DFT results

| formula | space group | system | functional | computed minimum direct energy gap [eV] | expt. |
|---|---|---|---|---|---|
| WMoSe3Te | P3m1 | -0.8% uniaxial strain along [0001] | DFT-LDA | 1.296 | - |
| zinc blende Si0.5Ge0.5 | - | - | r2SCAN meta-GGA | 2.136 | - |
| rhombohedral NaAsF6 | R-3 | - | PBE0 | 7.796 | - |
| GeSi2 | P3m1 | -3% uniaxial strain along [0001] | r2SCANh | 1.498 | - |
| orthorhombic Ba2In2O5 | - | - | WC | 1.035 | optical gap 2.94 eV (at an unstated temperature, by diffuse reflectance spectroscopy, on a polycrystal) |
| Cd2Zn3S3Se2 | R3m | +1.6% biaxial strain in the (0001) plane, other dimensions held | DFT-LDA | 1.003 | - |
| TiO2 | P3221 | +1.6% uniaxial strain along [1-100] | HSE06 hybrid DFT | 5.115 | unstrained TiO2 (anatase, I41/amd): smallest direct gap 3.5 eV |
| ordered ZnS0.5Se0.5 | P3m1 | - | HSE06@PBE | 2.350 | - |
| AlGa3O6 | R3 | -1% biaxial strain in the (0001) plane | HSE06@PBE | 4.994 | Al0.5Ga1.5O3 (alloy, monoclinic beta, C2/m): band gap 5.15 eV (film, XPS energy loss onset) |
| BaSrF2Cl2 | R-3m | - | GGA-PBE | 3.915 | - |
| Sr2ZrSnO6 | I4/m | - | SCAN | 4.832 | - |
| CsKO | F-43m | +1.6% biaxial strain in the (111) plane, other dimensions held | PBE0 | 4.504 | - |